## V2TaC2 in R-3m
PET-MAD-S 1.6 (machine-learned potential) results
remark: without LO-TO splitting
maximum zone-center phonon frequency (no LO-TO splitting): 665 1/cm

## HgSnSeTe in R3m
rVV10 results
remark: without LO-TO splitting
maximum zone-center phonon frequency (no LO-TO splitting): 116 1/cm

## ZnV3N2 in P6_3/mmc
PET-MAD-S 1.6 (machine-learned potential) results
remark: without LO-TO splitting
maximum zone-center phonon frequency (no LO-TO splitting): 565 1/cm

## FeHf2N in R3m
MACE-MPA-0 (machine-learned potential) results
remark: without LO-TO splitting
maximum zone-center phonon frequency (no LO-TO splitting): 331 1/cm

## In4AuY5 in P4/mmm
PET-OMat-S (machine-learned potential) results
remark: without LO-TO splitting
maximum zone-center phonon frequency (no LO-TO splitting): 144 1/cm

## COS in R3m, at 1 GPa
LDA results
remark: without LO-TO splitting
maximum zone-center phonon frequency (no LO-TO splitting): 2032 1/cm
measured: COS (R3m): highest zone-centre phonon = 2004 cm⁻¹ (film, 65 K, infrared transmission at normal incidence)

## MnLi2Cl4 in I-42m
LDA results
remark: without LO-TO splitting
maximum zone-center phonon frequency (no LO-TO splitting): 388 1/cm

## Ag3P in Pm-3m
WC results
remark: without LO-TO splitting
maximum zone-center phonon frequency (no LO-TO splitting): 370 1/cm

## RhFe2Cr in I4/mmm
GGA-PBEsol results
remark: doubtful; without LO-TO splitting
maximum zone-center phonon frequency (no LO-TO splitting): 263 1/cm

## HgBr2 in Cmc2_1, at 4.5 GPa
r2SCAN+D3(BJ) results
remark: doubtful; without LO-TO splitting
maximum zone-center phonon frequency (no LO-TO splitting): 174 1/cm

## NaO in P6_3/mmc
GGA-PBEsol results
remark: without LO-TO splitting
maximum zone-center phonon frequency (no LO-TO splitting): 788 1/cm
measured: NaO (P-62m): highest zone-centre phonon = 793 cm⁻¹ (powder, Raman spectroscopy)

## PdPtSi4 in R-3m
PET-OMat-S (machine-learned potential) results
remark: without LO-TO splitting
maximum zone-center phonon frequency (no LO-TO splitting): 347 1/cm